Calculations on 4H-ZnS (+6.75% shear strain between [1-100] and [11-20]) with B3PW91 yield a theoretical smallest direct gap of 3.538 eV. Experiment gives unstrained ZnS (4H, P63mc) a band gap of 3.85 eV.

Calculations on β-MoSi₂ in P6₂22, #180 (+5.4% shear strain between [1-100] and [0001]) with HSE06 yield a theoretical smallest direct gap of 1.077 eV, an elastic strain energy of 19.75 meV atom⁻¹ and a tangential stress of 8.887 GPa.

With ωB97X, we obtain for Bi₃SbS₃Te₃ in Pm, #6 (-2.4% uniaxial strain along [010]) a theoretical smallest direct gap of 4.822 eV.

Calculations on chalcopyrite MgSiP2 in I-42d with MN15 yield a theoretical smallest direct gap of 3.176 eV. In experiments on MgSiP2 (I-42d), the band gap is 2.34 eV (chalcopyrite, UV-vis-NIR transmittance).

Calculations on SrPbF₆ in R3̄, #148 (+2.25% shear strain between [1-100] and [11-20]) with DD-r²SCANH+SOC yield a theoretical smallest direct gap of 10.21 eV.

With HSE06, we obtain for MgSc₂SeSTe₂ in P1, #1 a theoretical smallest direct gap of 2.429 eV.

Calculations on HfTi₂Pt₄Sb₄ in I4̄2m, #121 with HSE06 yield a theoretical smallest direct gap of 1.869 eV.

Calculations on KSrP in F4̄3m, #216 with HSE06 yield a theoretical smallest direct gap of 2.251 eV.

Calculations on Mg₂SnZnO₄ in Pmm2, #25 with r²SCAN yield a theoretical smallest direct gap of 1.954 eV.

With HSE06, we obtain for MgCu2SiS4 in Pmn21 (-1.2% biaxial strain in the (010) plane) a theoretical smallest direct gap of 3.182 eV. Measurements on unstrained MgCu2SiS4 (Pmn21) find a band gap of 3.2 eV (powder, UV/Vis/NIR diffuse reflectance).

With LDA, we obtain for InGaS₃ in Cmc2₁, #36 a theoretical smallest direct gap of 1.796 eV. Experiment gives InGaS3 (P61) a band gap of 2.73 eV (imaging spectroscopic ellipsometry).

With HSE06, we obtain for chalcostibite CuSbS₂ in Pnma, #62 (-1.6% uniaxial strain along [010]) a theoretical smallest direct gap of 1.844 eV, an elastic strain energy of 1.446 meV atom⁻¹ and a longitudinal stress in uniaxial tension (+) or compression (−) of -1.386 GPa. Experiment gives unstrained CuSbS2 (Pnma) a smallest direct gap of 1.6 eV (300 K, optical absorption).

Calculations on NbOsAs in F4̄3m, #216 with revTPSS yield a theoretical smallest direct gap of 1.443 eV.

Calculations on InO in I4/mmm (at 8 GPa) with HSE06 yield a theoretical smallest direct gap of 2.208 eV.

Calculations on Hf₂PtS₃Se₃ in P3m1, #156 with HISS yield a theoretical smallest direct gap of 2.291 eV.

Calculations on CuCdScS3 in Cm with HISS yield a theoretical smallest direct gap of 3.062 eV.